DFT results

According to DD-RSH-CAM, O4SnSr2 (space group P42/ncm) has a calculated largest eigenvalue gap in the neighborhood of the Fermi level of 6.246 eV and a calculated energy gap between occupied and unoccupied states of 6.246 eV. Measurements on O4SnSr2 (Cmce) find an optical gap of 4.6 eV (roughly, at an unstated temperature, by optical absorption). At the HSE06 level, a neutral C vacancy in V3SiC (space group Pnma) (40-atom cell, from the pure elements) (remark: doubtful: it includes the strain energy of another functional's geometry) shows a formation energy E_f of 2.1 eV. At the PBEsol level, Se on the I site (SeI) (1-fold site) in C2I3N2Rb (space group Pmmn) (substitution level 1/12) shows a calculated largest eigenvalue gap in the neighborhood of the Fermi level of 2.360 eV and a calculated energy gap between occupied and unoccupied states of 0.381 eV. At the PBEsol level, the (110) surface plane of rock-salt SSr (space group Fm-3m) (slab thickness = 4.2 Å) shows an electron affinity of 1.9 eV.